Simulation summary

K4(S2)(CO3) (space group P-6m2) by r²SCAN -> incompressibility 22 GPa
dolerophanite (copper oxysulfate) by r²SCAN+U -> incompressibility 82 GPa
Y4Rh7Ge6 (space group Im-3m) by r²SCAN -> incompressibility 144 GPa
YFeInO4 (space group Cm) by r²SCAN+U -> incompressibility 147 GPa
NiAl3O6 (space group P1) by r²SCAN+U -> incompressibility 240 GPa
Mn6Cu3Ga (space group P4mm) by r²SCAN -> incompressibility 101 GPa
spinel MnSc2S4 by r²SCAN -> incompressibility 76 GPa
BaCd2(AsO4)2 (space group R-3) by r²SCAN -> incompressibility 62 GPa
low clinoenstatite magnesium metasilicate by r²SCAN -> incompressibility 116 GPa [measured: bulk modulus = 111 GPa (clinoenstatite P21/c)]
scheelite-type yttrium phosphate by r²SCAN -> incompressibility 171 GPa [measured: YPO4 (zircon, I41/amd): bulk modulus = 149 GPa (300 K, synchrotron powder XRD)]
rock-salt magnesium telluride by r²SCAN+rVV10 -> incompressibility 52 GPa
MgCoN (space group P4_2/mmc) by GGA-PBEsol -> incompressibility 128 GPa
Fe2RhGe (space group F-43m) by r²SCAN -> incompressibility 189 GPa
YGeRuO6 (space group P312) by r²SCAN -> incompressibility 173 GPa
YMnC2 (space group Amm2) by r²SCAN -> incompressibility 141 GPa
WCr2Be4B4 (space group I4/mmm) by r²SCAN -> incompressibility 204 GPa